compound & symmetry & case & theory & remark & result & measured \\
\hline
NbS2 & R-3m & +2.4% biaxial strain in the (0001) plane & r²SCAN+D3(BJ) & - & strain normal to the (0001) plane -0.996 % & - \\
Ga$_4$Al$_4$As$_6$BiSb & Pm, No. 6 & - & PBEsol & - & volume 24.6 Å³/atom & - \\
CuCo$_3$Zr$_8$ & C222, No. 21 & under biaxial strain of -0.5% in the (010) plane & EAM (force field) & - & volume 18.0 Å³/atom & - \\
anosovite-type tantalum(V) nitride & - & -1.5% [100] uniaxial strain & r2SCAN & - & energy relative to the unstrained cell 2.624 meV/atom; uniaxial stress, positive in tension -4.192 GPa & - \\
Pt$_2$SnS$_3$Se$_3$ & P3m1, No. 156 & under biaxial strain of -1.6% in the (0001) plane & HSE06+D3 & - & strain normal to the (0001) plane 2.458 % & - \\
Ca5Pb4Al & P4/mmm & - & PET-OMAD-S (machine-learned potential) & - & volume 28.1 Å³/atom & - \\
In$_4$C$_3$ & R-3m, No. 166 & - & WC & - & density of states within about 0.2 eV of the Fermi level 0.054 states/eV per atom & - \\
Hf5Fe4Al & P4/mmm & - & HISS & - & theoretical band gap 0.00 eV & - \\
KZnInCl6 & P312 & - & evGW0@r²SCAN & - & theoretical band gap 6.88 eV & - \\
W$_4$VGe$_3$ & I4/mcm, No. 140 & at the lattice parameters of VW$_4$Si$_3$ & PBEsol & - & density of states within about 0.4 eV of the Fermi level 0.510 states/eV per atom & - \\
AuCs$_2$Sb & Cmcm, No. 63 & - & r²SCAN+D3(BJ) & - & hole mass (harmonic mean over directions) 1.222 m_e & - \\
ordered ZnGe$_{0.5}$Si$_{0.5}$As$_2$ & I-42m, No. 121 & - & MACE-MPA-0 (machine-learned potential) & - & shear modulus (Hill average) 27.40 GPa; Young's modulus (Hill average) 71.92 GPa; elastic constant C11 82.87 GPa; elastic constant C12 49.03 GPa; elastic constant C13 53.10 GPa; elastic constant C33 103.5 GPa & - \\
ordered In$_{0.125}$Ga$_{0.375}$Al$_{0.5}$Sb & R3m, No. 160 & - & r2SCAN & - & hole mass (harmonic mean over directions) 0.176 m_e & - \\
C13H9BrN2O2Se & P21/c & - & r²SCAN+D3(BJ)-ATM & doubtful & hole mass (harmonic mean over directions) 6.145 m_e & - \\
RuScNaH$_6$ & F-43m, No. 216 & - & WC & - & theoretical band gap 2.46 eV & - \\
BaAu2P2 & I4/mmm & - & LDA & - & density of states within about 0.2 eV of the Fermi level 0.216 states/eV per atom & - \\
cubic perovskite NiTlF$_3$ & - & (110) in-plane biaxial strain of +2%, no out-of-plane cell relaxation & PBEsol & - & net moment 0.00 μB/atom & unstrained NiTlF3 (6H, P63/mmc): saturation moment per atom 0.084 μB (77 K) \\
InB$_4$N$_5$ & Imm2, No. 44 & - & PBEsol & - & volume 7.3 Å³/atom & - \\
Pt$_2$Sn$_3$S$_7$Se$_3$ & P3m1, No. 156 & - & HSE06+D3 & - & volume 22.3 Å³/atom & - \\
ordered AgAlSe$_{0.5}$S$_{1.5}$ & C2/m, No. 12 & at the lattice parameters of In$_2$Al$_2$SeS$_3$ & HSE06 & - & theoretical smallest direct gap 3.170 eV & - \\
6H-zinc sulfide & - & under biaxial strain of -2% in the (10-10) plane & vdW-DF & - & volume 21.2 Å³/atom & unstrained ZnS (8-layer polytype, P63mc): volume 19.71 Å³/atom (diffraction) \\
Pb3Sn2Se5 & I4/mmm & - & vdW-DF & doubtful: the gap is so narrow that the bands may be crossed or inverted & theoretical band gap 0.12 eV & - \\
Co$_7$Rh & P-6m2, No. 187 & under biaxial strain of -2.4% in the (11-20) plane & r2SCAN & - & theoretical band gap 0.00 eV & - \\
Zr3Se5Te & R3 & - & HSE06+D3(BJ) & - & theoretical smallest direct gap 1.514 eV & - \\
indium monoselenide & - & isolated sheet, uniaxial strain of +1.6% parallel to the shortest primitive vector, no Poisson relaxation & vdW-DF-C09 & - & electron affinity 4.45 eV & - \\
MnCo$_3$Fe$_4$B$_4$ & Amm2, No. 38 & - & r2SCAN & - & volume 9.1 Å³/atom & - \\
GaAl$_2$Se$_3$ & C2/m, No. 12 & at the lattice parameters of Al$_2$GaS$_3$ & revM06 & - & theoretical band gap 3.43 eV & - \\
face-centered cubic rhodium & - & under biaxial strain of +1% in the (110) plane & TPSS & - & density of states within about 0.2 eV of the Fermi level 1.355 states/eV per atom; mean Fermi velocity 5.905 10⁵ m/s; energy relative to the unstrained cell 5.099 meV/atom; mean in-plane stress, positive in tension 5.812 GPa & - \\
CsCl-type ScAg & - & - & r2SCAN & - & theoretical band gap 0.00 eV & - \\
carbon diselenide & Pa-3, No. 205 & - & LDA & - & energy of formation 0.87 eV/atom & - \\
ZnGaAlSe3Te & P1 & - & PBEsol & - & energy of formation -0.61 eV/atom & - \\
CuHfSi & P6$_3$/mmc, No. 194 & - & PET-OMat-S (machine-learned potential) & - & bulk modulus 138 GPa & - \\